Calculated properties

We ran DFT-PBEsol on Mg2LiCuV2O8 in No. 38 (remark: doubtful) and found that its hole conductivity effective mass (directional harmonic mean) is 3.111 m0. We ran GFN1-xTB (tight binding) on GeSi4C5 in No. 82 (remark: doubtful) and found that its electron effective mass is 0.41 m0. We ran DFT-HSE06 on Rb3Sc3TeSe5 in No. 8 (remark: doubtful: it includes the strain energy of another functional's geometry) and found that its formation energy referenced to the R-3m phases of RbScTe2 and RbScSe2 is 10.21 meV per atom. When FrCs2TaO4 in No. 121 is calculated with HISS, the calculated energy band gap is 5.3 eV. We ran DFT-HSE06 on CdPbGeO4 in No. 26 (biaxial ε∥ = +1.6%, (100) plane) (remark: doubtful) and found that its calculated smallest valence-to-conduction band gap at the same k-point is 0.288 eV. We ran PET-OMAD-S+D3(BJ) (machine-learned potential) on AgCuGa2S2Te2 in No. 5 and found that its heat of formation is -0.3 eV per atom. When BaCuZnGa in No. 160 is calculated with SevenNet-0 (machine-learned potential), the V/N is 24 Å3/atom. When Hg8Se5Te3 in P3m1 is calculated with DFT-PBEsol, the heat of formation is -0.2 eV per atom. When Ta3NbV4Al4 in Pmm2 is calculated with DFT-PBEsol, the heat of formation is -0.2 eV per atom. When Sr2CuO3 (distrontium cuprate) in No. 71 (uniaxial strain ε = +2% along [001]) is calculated with DFT-HSE06 (remark: without LO-TO splitting), the highest Γ-point phonon frequency is 539 cm⁻¹. We ran DFT-r2SCAN on MgCdHgTe3 in No. 44 and found that its electron effective mass is 0.10 m0. We ran DFT-PBEsol on SrSnF6 in No. 166 and found that its heat of formation is -3.0 eV per atom. We ran DD-RSH-CAM on Zn2SeTe in R3m and found that its calculated smallest valence-to-conduction band gap at the same k-point is 1.723 eV. Experiment gives ZnSe0.5Te0.5 (alloy, F-43m) a band gap of 2.3 eV. When CsCl-type PdAl (shear strain of +2.25% between the [110] and [001] directions) is calculated with HSEsol, the calculated energy band gap is 0.0 eV. We ran SCAN on HfNbAl4 in No. 216 and found that its calculated energy band gap is 0.0 eV. We ran vdW-DF2 on Tl3VS4 (thallium vanadium sulfide) in No. 217 and found that its V/N is 31 Å3/atom. Experiment gives Tl3VS4 (I-43m) a volume of 26.41 Å³/atom (diffraction). We ran DFT-HSE06 on PtNi2 in Cmcm and found that its V/N is 13 Å3/atom. When YCuS2 in No. 156 is calculated with PET-OMAD-S (machine-learned potential), the stiffness matrix element C44 is 29.84 GPa, the Poisson's ratio (Hill) is 0.301, the longitudinal sound velocity vl (polycrystalline) is 5.353 km/s, the isotropic aggregate VS is 2.858 km/s and the θD from elastic constants is 353.4 K. When Lu2Hf2O7 (lutetium hafnate) in No. 12 (fixed La2Hf2O7 cell) is calculated with DFT-HSE06, the ⟨dNN⟩ is 2.073 Å and the average nearest-neighbor distance at the 6-coordinate Lu site is 2.372 Å. When SbSO in No. 139 is calculated with SevenNet-0 (machine-learned potential), the lowest zone-centre optic mode frequency (negative when imaginary) is 11.78 cm⁻¹. When CaPtCu2 in R3m is calculated with r2SCAN+rVV10, the V/N is 19 Å3/atom. We ran DFT-r2SCAN on LiVF6 in No. 12 (uniaxial strain ε = +1.2% along [001]) and found that its static εr is 7. When IrPtGeSi in Pmn21 is calculated with BEEF-vdW, the calculated energy band gap is 0.0 eV. We ran PET-MAD-S 1.6 (machine-learned potential) on HgCd3Te4 in No. 25 and found that its direction-averaged lattice contribution to the thermal conductivity at 300 K is 1.649 W/m·K and its average κL at 300 K (isotopically pure) is 1.656 W/m·K. We ran DFT-r2SCAN on CuGeSb in No. 198 (remark: without LO-TO splitting) and found that its highest Γ-point phonon frequency is 204 cm⁻¹. When YInO3 (yttrium indium oxide) in No. 161 is calculated with DFT-HSE06, the crystal density is 6.178 g cm⁻³, the ⟨dNN⟩ is 2.150 Å, the lattice parameter a is 5.630 Å, the c is 14.79 Å, the mean separation ⟨d⟩ between indium and its 6 closest neighbors is 2.197 Å and the mean separation ⟨d⟩ between yttrium and its 6 closest neighbors is 2.283 Å. When CdLa2PbO6 in No. 146 is calculated with HLE17 (remark: doubtful), the hole conductivity effective mass (directional harmonic mean) is 2.599 m0. We ran DFT-HSE06 on LaCuAl2Ga in I4mm (+3% biaxial strain in the (001) plane) and found that its V/N is 20 Å3/atom. We ran rev-vdW-DF2 on TiSnPtSe6 in P3m1 (+1.2% biaxial strain in the (0001) plane) and found that its density of states within about 0.2 eV of the Fermi energy is 0.266 states/eV per atom, its E(ε) − E(0) is 2.791 meV per atom and its average in-plane stress (tensile positive) is 1.520 GPa. We ran DFT-PBEsol on Mg7Zn in No. 225 and found that its heat of formation is 0.0 eV per atom. When NbTiCN in No. 187 is calculated with MN15-L, the density of states within about 0.2 eV of the Fermi energy is 0.422 states/eV per atom. When Cu2InAlSeS3 in No. 1 is calculated with r2SCAN+D3(BJ)-ATM, the heat of formation is -0.8 eV per atom.